Y3AlSc2N6 (space group #10); DFT-PBEsol (remark: without LO-TO splitting); highest phonon wavenumber at q = 0 (without LO–TO splitting) 631 cm⁻¹
SSeI4 (space group #65), at p = 0.5 GPa; rev-vdW-DF2 (remark: without LO-TO splitting); highest phonon wavenumber at q = 0 (without LO–TO splitting) 266 cm⁻¹
K2NiF4-type TiSr2O4; DFT-PBEsol (remark: without LO-TO splitting); highest phonon wavenumber at q = 0 (without LO–TO splitting) 557 cm⁻¹; vs lab value: highest zone-centre phonon 578 cm⁻¹ (powder, Raman)
HgCdSSe (space group #156), biaxially strained by +1% in the (0001) plane; DFT (LDA) (remark: without LO-TO splitting); highest phonon wavenumber at q = 0 (without LO–TO splitting) 255 cm⁻¹
LaCsS2 (space group #166), biaxially strained by +2% in the (0001) plane; DFT-PBEsol (remark: without LO-TO splitting); highest phonon wavenumber at q = 0 (without LO–TO splitting) 230 cm⁻¹
TiRbSSe (space group #25); PET-OMat-S (machine-learned potential) (remark: without LO-TO splitting); highest phonon wavenumber at q = 0 (without LO–TO splitting) 312 cm⁻¹
AlGaN2 (space group #156); DFT-PBEsol (remark: without LO-TO splitting); highest phonon wavenumber at q = 0 (without LO–TO splitting) 699 cm⁻¹
ZrO2 (space group #137); BLYP (remark: without LO-TO splitting); highest phonon wavenumber at q = 0 (without LO–TO splitting) 611 cm⁻¹; vs lab value: highest zone-centre phonon 648 cm⁻¹ (tetragonal, powder, Raman spectroscopy)
Sn2S2SeTe (space group #156), same cell size and shape as Mo2S2SeTe; r²SCAN+rVV10 (remark: without LO-TO splitting); highest phonon wavenumber at q = 0 (without LO–TO splitting) 389 cm⁻¹
Al2GaN3 (space group #156); PET-OMat-S (machine-learned potential) (remark: without LO-TO splitting); highest phonon wavenumber at q = 0 (without LO–TO splitting) 759 cm⁻¹
ZnCdO2 (space group #156), same cell size and shape as HgZnO2; MACE-MPA-0 (machine-learned potential) (remark: without LO-TO splitting); highest phonon wavenumber at q = 0 (without LO–TO splitting) 484 cm⁻¹
rutile SnO2 (space group #136), biaxially strained by +3% in the (001) plane; PBE+D3 (remark: without LO-TO splitting); highest phonon wavenumber at q = 0 (without LO–TO splitting) 654 cm⁻¹; vs lab value: unstrained SnO2 (rutile (cassiterite), P42/mnm): highest zone-centre phonon 773 cm⁻¹ (Raman)
AgMo (space group #65), biaxially strained by -1% in the (100) plane; MACE-MPA-0 (machine-learned potential) (remark: without LO-TO splitting); highest phonon wavenumber at q = 0 (without LO–TO splitting) 178 cm⁻¹
Cu2GeO2 (space group #15); DFT-PBE (remark: without LO-TO splitting); highest phonon wavenumber at q = 0 (without LO–TO splitting) 564 cm⁻¹
Al6WNb (space group #123); PET-OMat-S (machine-learned potential) (remark: without LO-TO splitting); highest phonon wavenumber at q = 0 (without LO–TO splitting) 367 cm⁻¹
β-brass (CuZn) (space group Pm-3m), at 10 GPa; DFT-PBE (remark: without LO-TO splitting); highest phonon wavenumber at q = 0 (without LO–TO splitting) 228 cm⁻¹
fluorite ThO2; PBEsol+D3(BJ)-ATM (remark: without LO-TO splitting); highest phonon wavenumber at q = 0 (without LO–TO splitting) 459 cm⁻¹; vs lab value: highest zone-centre phonon 465.7 cm⁻¹ (Raman)
BN, freestanding sheet; PBEsol+D3(BJ) (remark: without LO-TO splitting); highest phonon wavenumber at q = 0 (without LO–TO splitting) 1371 cm⁻¹
Sn2ZnCuO6 (space group #146); SevenNet-0 (machine-learned potential) (remark: without LO-TO splitting); highest phonon wavenumber at q = 0 (without LO–TO splitting) 557 cm⁻¹
BiSbSeTe2, freestanding sheet, +2% equibiaxial in-plane strain; PET-MAD-S 1.6 (machine-learned potential) (remark: without LO-TO splitting); highest phonon wavenumber at q = 0 (without LO–TO splitting) 183 cm⁻¹
rock salt NbC; DFT-r2SCAN (remark: without LO-TO splitting); highest phonon wavenumber at q = 0 (without LO–TO splitting) 512 cm⁻¹; vs lab value: zone-centre TO phonon 17 THz (zone-centre optical mode, TO and LO not distinguished)
MoScN3 (space group #99); PET-OMat-S (machine-learned potential) (remark: without LO-TO splitting); highest phonon wavenumber at q = 0 (without LO–TO splitting) 904 cm⁻¹
cubic SrSi2, biaxially strained by +2.25% in the (001) plane; DFT-r2SCAN (remark: without LO-TO splitting); highest phonon wavenumber at q = 0 (without LO–TO splitting) 402 cm⁻¹
TiGeC2 (space group #186); DFT (LDA) (remark: without LO-TO splitting); highest phonon wavenumber at q = 0 (without LO–TO splitting) 767 cm⁻¹
Ti2MoPtSi4 (space group Pm); PET-OMAD-S (machine-learned potential) (remark: without LO-TO splitting); highest phonon wavenumber at q = 0 (without LO–TO splitting) 477 cm⁻¹
CdI2-type SnSe2; PET-OMAD-S+D3(BJ) (machine-learned potential) (remark: without LO-TO splitting); highest phonon wavenumber at q = 0 (without LO–TO splitting) 232 cm⁻¹
InBi2N3 (space group #164); PET-OMat-S (machine-learned potential) (remark: without LO-TO splitting); highest phonon wavenumber at q = 0 (without LO–TO splitting) 415 cm⁻¹
In2PSb (space group #115), [100], [001] shear strain component = +3.6%; DFT (LDA) (remark: without LO-TO splitting); highest phonon wavenumber at q = 0 (without LO–TO splitting) 290 cm⁻¹
HfTiC2 (space group Cmmm); PET-MAD-S 1.6 (machine-learned potential) (remark: without LO-TO splitting); highest phonon wavenumber at q = 0 (without LO–TO splitting) 652 cm⁻¹
Si2CGe (space group P-4m2); PET-OMAD-S (machine-learned potential) (remark: without LO-TO splitting); highest phonon wavenumber at q = 0 (without LO–TO splitting) 640 cm⁻¹
BP, freestanding sheet; GFN1-xTB (tight binding) (remark: without LO-TO splitting); highest phonon wavenumber at q = 0 (without LO–TO splitting) 911 cm⁻¹
SnSi2O6 (space group C222), on the lattice of GeSi2O6; PET-MAD-S 1.6+D3(BJ) (machine-learned potential) (remark: without LO-TO splitting); highest phonon wavenumber at q = 0 (without LO–TO splitting) 1299 cm⁻¹